Compound, Space group, Case, Theory, Result, experimental value
BBr3FrH, "Pnma, No. 62", -, HSE06+D3, magnetic moment per atom 0.0 μ_B/atom, -
NiGa2S4, P-3m1, -, HSE06, calculated band gap E_g 2.1 eV, "band gap 1.6 eV (0 K, indirect absorption edge against temperature)"
CsNaTe, P4/nmm, -, G0W0 with spin-orbit coupling, calculated band gap E_g 3.5 eV, -
CMo2SiSm, "Cmcm, No. 63", -, PBE, mass density 7.63 g/cm3; energy relative to the most stable decomposition products 0 meV per atom; electronic DOS g(E_F) 0.50 per eV per atom, -
CoFe4LiO8, "R3m, No. 160", -, r2SCAN, magnetic moment per atom 1.0 μ_B/atom, -
PrZrSb, I4/mmm, -, r2SCAN+rVV10, enthalpy of formation -1.0 eV atom⁻¹, -
AuF6HfNa, "P-6, No. 174", -, HSE06, calculated band gap E_g 3.4 eV, -
Co2NiPd, "P4/nmm, No. 129", "j: 0.45, double counting: fixed, kelvin: 600", "PBEsol+DMFT at 600 K with J = 0.45 eV and a fixed double counting, paramagnetic", "DMFT gap in the paramagnetic phase 0.0 eV; ratio of the DMFT effective mass to the band mass 2.0; Sommerfeld constant per formula unit calculated within DMFT 59.3 mJ/(mol K²); maximum persistent local moment μ_loc (one Cartesian component, paramagnetic DMFT) 0.7 μ_B; largest single-axis instantaneous local moment from dynamical mean-field theory 1.53 μ_B", -
CsPaS3, Pm-3m, -, Slack's formula on r2SCAN+rVV10's elastic constants, κ_lat at 300 K from Slack's equation 8.2 W m-1 K-1, -
ordered Sr0.5Ca0.5CuO2, "I-42m, No. 121", -, PBE, magnetic moment per atom 0.0 μ_B/atom, -
B2LaNi2, "I4/mmm, No. 139", NM calculation, r2SCAN, enthalpy of formation -0.4 eV atom⁻¹, -
B4Ir4LaPb, "F222, No. 22", -, r2SCAN, bulk modulus 192 GPa, -
B2HgS4, "I-4, No. 82", -, r2SCAN+rVV10, enthalpy of formation -0.4 eV atom⁻¹, -
H4LuY2, "R-3m, No. 166", -, r2SCAN, enthalpy of formation -0.6 eV atom⁻¹, -
AlSiTe, R-3m, -, r2SCAN+rVV10, enthalpy of formation -0.3 eV atom⁻¹, -
FeNa3O2, "P4_2/mnm, No. 136", -, r2SCAN, max. atomic moment 2.50 μ_B; J_s 0.00 T; energy of the lowest non-ferromagnetic order relative to the ferromagnetic state -11 meV per magnetic atom, -
CoCsFeO4, "I-4, No. 82", -, r2SCAN+U, enthalpy of formation -1.4 eV atom⁻¹, -
NaMnSbO4, Imma, -, r2SCAN+U, mass density 4.96 g/cm3, -
MgBeF4, I41/a, -, r2SCAN0, mean atomic volume 9 Å^3/atom, -
CsNaMn2P2, P4mm, -, r2SCAN+rVV10, mass density 3.76 g/cm3; E_coh per atom 3.31 eV atom⁻¹, -
PbPt5Ru4, "Cmmm, No. 65", -, PBE, shear modulus 73 GPa; elastic modulus 196 GPa, -
HfPbS3, "Pnma, No. 62", -, r2SCAN, mean atomic volume 24 Å^3/atom, volume 23.40 Å³/atom (diffraction)
GdNiPb, "Pnma, No. 62", -, r2SCAN, enthalpy of formation -0.5 eV atom⁻¹, -
Co2CsS2, "I4/mmm, No. 139", -, r2SCAN+rVV10, enthalpy of formation -0.7 eV atom⁻¹, -